Calculated properties

## HfGeN2O (I4mm)
SevenNet-0 (machine-learned potential) results
atomic volume: 16 Å³ per atom

## davemaoite (calcium metasilicate) (Pm-3m), +2% uniaxial strain along [001]
DFT-HSE06 results
atomic volume: 9 Å³ per atom
measured: unstrained CaSiO3 (P-1): volume = 12.56 Å³/atom (diffraction)

## lanthanum vanadate (P4/nbm), at 3 GPa
WC results
atomic volume: 13 Å³ per atom
measured: LaVO4 (P21/c) at ambient pressure: volume = 13.91 Å³/atom (diffraction)

## MgSrBaB2S6 (Cm), +1% biaxial strain in the (100) plane
DFT-PBEsol results
atomic volume: 21 Å³ per atom